DFT results

According to LDA, V3MoSe8 [C2/m] (-2.4% (001) biaxial strain, out-of-plane dimension fixed) has a DOS within ~0.4 eV of EF of 0.723 states/eV per atom, a spin polarization near the Fermi level of 1.62 % and a largest single-site spin moment (m_max) of 0.728 μ_B. According to PBEsol, a sheet of GeTe has an electron band mass of 0.11 mₑ. At the SevenNet-0 (machine-learned potential) level, SnGe2SiO8 [Immm] (uniaxial [001] strain of +4.5%, laterally clamped) shows an E(ε) − E(0) of 20.65 meV atom⁻¹ and a uniaxial stress (tension positive) of 13.61 GPa. According to LDA, Hf2PbSrO6 [P4/mmm] has a mean atomic volume of 13.3 Å3/atom. According to r2SCAN, TaBiPb2O6 [Amm2] (+1.12% shear, axes [001] and [100]) has a mean NN distance of 2.067 angstrom, a min. Bi–1NN distance of 2.263 angstrom and a longest Bi bond length in the first coordination shell of 2.407 angstrom. According to PBE, Sn4GeSTe4 [R3m] (+3% biaxial strain in the (11-20) plane) (remark: doubtful: the gap is so narrow that the bands may be inverted) has a mh* (harmonic average over directions) of 0.104 mₑ. At the GFN1-xTB (tight binding) level, columbium shows a G_Hill of 33.68 GPa, a Young's modulus (Voigt–Reuss–Hill average) of 90.96 GPa, an elastic stiffness c11 of 142.1 GPa, an elastic stiffness c12 of 80.98 GPa and an elastic stiffness c44 of 35.95 GPa. Experimentally, it has a shear modulus of 37.5 GPa (bcc, polycrystal, 298 K), a Young's modulus of 103 GPa (bcc, 298 K), a C11 of 247.4 GPa (bcc, single crystal, ultrasonic), a C12 of 132.9 GPa (bcc, 298 K) and a C44 of 29.3 GPa (single crystal, 298 K). According to PBE0, rubidium hexachlorostannate(IV) [P4/mnc] (at the lattice parameters of K2SnCl6) has a computed VBM–CBM gap of 4.45 eV. When unstrained Rb2SnCl6 (Fm-3m) is measured, the optical gap is 4.42 eV (powder, diffuse reflectance). At the MACE-MPA-0+D3(BJ) (machine-learned potential) level, HfAl2SrO6 [R32] shows a mean atomic volume of 10.3 Å3/atom. According to LDA, Ni2Y2SiTe [R3m] (biaxially strained by -1% in the (0001) plane) has an out-of-plane strain ε⊥ for the (0001) orientation of 1.110 %. According to SevenNet-0+D3(BJ) (machine-learned potential), MoSSe [P-6m2] (biaxially strained by +1.5% in the (0001) plane) has a wavenumber of the lowest-lying optical phonon at the Brillouin zone centre (negative if imaginary) of 20.05 cm^-1. At the PBEsol level, InTlSSe [P4/mmm] shows a DOS within ~0.2 eV of EF of 0.479 states/eV per atom and a mean Fermi velocity ⟨vF⟩ of 7.510 10⁵ m/s. At the PBE level, ZnCdSe2 [P3m1] (remark: doubtful) shows a ⟨ε∞⟩ of 7.777 and a n∞ (orientational average) of 2.789. At the r2SCAN level, NaCl-type scandium monoselenide shows a mean atomic volume of 20.4 Å3/atom. Experimentally, it has a volume of 20.09 Å³/atom (diffraction). At the HSE06@PBE level, GeBi4Te7 [P-3m1] (under an applied pressure of 4 GPa) (remark: doubtful: the step to a band edge, which was taken from another method's bands, may not hold here) shows a computed VBM–CBM gap of 0.45 eV. When GeBi4Te7 (P-3m1) at ambient pressure is measured, the band gap is 0.21 eV (electrical resistivity). At the PBEsol level, Co4NbTa [P-6m2] (biaxially strained by +1% in the (0001) plane) shows a DOS within ~0.4 eV of EF of 1.429 states/eV per atom, a spin polarization near the Fermi level of -6.72 %, a largest single-site spin moment (m_max) of 0.616 μ_B, an E(ε) − E(0) of 2.714 meV atom⁻¹ and an average in-plane stress (σxx + σyy)/2 (tensile > 0) of 4.035 GPa. According to rev-vdW-DF2, NbFeTe4 [Pm] has a formation energy from the elements of -0.27 eV per atom. According to GW (G₀W₀@PBE), Sn4SSe3 [Pm] (under an applied pressure of 6 GPa) (remark: doubtful: the step to a band edge, which was taken from another method's bands, may not hold here) has a computed VBM–CBM gap of 0.24 eV. In experiments on Sn4SSe3 (alloy, Pnma) at ambient pressure, the band gap is 0.99 eV (77 K). At the HSE06 level, a sheet of Hf3SSe5 shows an ionization potential of 5.98 eV. According to PBEsol, TaMg14Ca [P-6m2] has a K0 of 41 GPa. According to RPBE, PdCo3 [C2/m] (without spin polarization) (remark: doubtful: it includes the strain energy of another functional's geometry) has an E − E(FM start) of 379.4 meV per Co atom. According to SevenNet-l3i5 (machine-learned potential), double perovskite NbScBa2O6 [Fm-3m] has a formation energy from the elements of -3.07 eV per atom. At the PBEsol level, NbVN2 [P3m1] (under an applied pressure of 10 GPa) shows a DOS within ~0.4 eV of EF of 0.535 states/eV per atom. At the SCAN level, SiGe [I-4m2] (remark: doubtful: it includes the strain energy of another functional's geometry) shows a formation energy from the elements of 0.41 eV per atom. According to rigid-ion Morse (force field), Sn3SiO8 [R-3] (biaxially strained by +0.5% in the (0001) plane) has an E(ε) − E(0) of 0.903 meV atom⁻¹ and an average in-plane stress (σxx + σyy)/2 (tensile > 0) of 2.787 GPa. According to PBEsol, a two-dimensional crystal of cadmium dichloride has a lattice parameter a of 3.815 angstrom, a mean NN distance of 2.630 angstrom, a z_max − z_min of the atomic positions of 2.876 angstrom, a min. Cl–1NN distance of 2.630 angstrom and a longest Cl bond length in the first coordination shell of 2.630 angstrom. At the PBEsol level, hafnium(IV) oxide [P4_2/nmc] (biaxially strained by -3.6% in the (001) plane) shows a mean atomic volume of 10.4 Å3/atom. In the lab, unstrained HfO2 (P21/c) shows a volume of 11.53 Å³/atom (diffraction). At the rev-vdW-DF2 level, Sn2Si4C5Ge [P3m1] (biaxially strained by -1% in the (0001) plane) shows a DOS within ~0.4 eV of EF of 0.159 states/eV per atom, an E(ε) − E(0) of 3.470 meV atom⁻¹ and an average in-plane stress (σxx + σyy)/2 (tensile > 0) of -3.963 GPa. According to PBEsol, a two-dimensional crystal of SnSSe (at the lattice parameters of WSSe) (remark: without LO-TO splitting) has a highest optical phonon frequency at Γ of 276 cm^-1. According to PET-MAD-S 1.6 (machine-learned potential), Pt2YKAs2 [Pmm2] has a G_Hill of 19.64 GPa and a Young's modulus (Voigt–Reuss–Hill average) of 53.96 GPa. According to PET-OMat-S (machine-learned potential), AgLi [R-3m] has a mean atomic volume of 16.6 Å3/atom. In the lab, AgLi (Pm-3m) shows a volume of 15.90 Å³/atom (diffraction). According to GLLB-SC, Al3GaN4 [C2/m] (biaxially strained by +2% in the (001) plane) has an electron band mass of 0.29 mₑ.